formula & symmetry & system & method & remark & atomic volume [Å³/atom] & measured \\
\hline
Nb$_{3}$Sb & Pm$\bar{3}$n & - & DFT (PBEsol) & - & 17.9 & volume = 18.24 Å³/atom (diffraction) \\
Pt$_{2}$Al$_{3}$ & P$\bar{3}$m1 & -2.4% [0001] uniaxial strain & DFT (r2SCAN) & - & 15.7 & - \\
ZrMn$_{6}$Ge$_{6}$ & P6/mmm & FM configuration & hybrid DFT (HSE06) & doubtful & 16.7 & ZrMn6Ge6 (P6/mmm): volume = 14.27 Å³/atom (diffraction) \\
Mn$_{5}$Pt$_{4}$Au & P4/mmm & NM calculation & DFT (r2SCAN) & - & 13.1 & - \\
Hf$_{2}$Pb$_{2}$C & R$\bar{3}$m & - & rMS-RPBEl & - & 21.1 & - \\
Co$_{2}$Pt & P$\bar{3}$m1 & under biaxial strain of -1% in the (0001) plane & DFT (PBEsol) & - & 12.1 & - \\
zinc(II) oxide & R3m & under biaxial strain of -3% in the (10$\bar{1}$0) plane & Tersoff (force field) & - & 11.5 & unstrained ZnO (P63mc): volume = 11.90 Å³/atom (293 K, diffraction) \\
Sn$_{3}$ZrS$_{3}$Se$_{5}$ & Cm & - & MACE-MPA-0+D3(BJ) (machine-learned potential) & - & 24.3 & - \\